Simulation summary

| Formula | Symmetry | System | expt. | Method | Result |
|---|---|---|---|---|---|
| Hf-Pd-Ga compound HfPdGa | No. 189 | - | - | r²SCAN | volumetric mass density 11.50 g/cm³; ⟨d_NN⟩ 2.670 Å; unit cell dimension a 7.168 Å; unit-cell parameter c 3.453 Å; average distance from the Pd site to its 9 nearest neighbors 2.722 Å |
| barium nickel oxide (BaNiO₂) | No. 63 | biaxially strained by +1.6% in the (100) plane | BaNiO2 (Cmcm): a = 5.73, b = 9.2, c = 4.73 Å (diffraction, on the paper's own axes) | HSE06 | unit cell dimension a 5.710 Å; unit-cell edge length b 9.286 Å; unit-cell parameter c 4.864 Å; volumetric mass density 5.873 g/cm³; ⟨d_NN⟩ 2.079 Å; shortest Ni–neighbor distance in the first coordination shell 1.881 Å |